DFT results

TiCu2Al [F-43m] by SOGGA11 => volume 14.6 Å³ per atom [measured: TiCu2Al (Fm-3m): volume = 13.66 Å³/atom (diffraction)]
KAs4O6I [#191] by vdW-DF3-opt2 => volume 18.6 Å³ per atom [measured: volume = 18.35 Å³/atom (diffraction)]
Nb-W-Al-Sn compound Nb3W3AlSn [#146] by OFR2 => volume 16.7 Å³ per atom
rock-salt silver(I) chloride, under uniaxial strain of -0.8% in the [111] direction by PET-OMAD-S (machine-learned potential) => volume 20.2 Å³ per atom [measured: unstrained AgCl (Fm-3m): volume = 21.33 Å³/atom (diffraction)]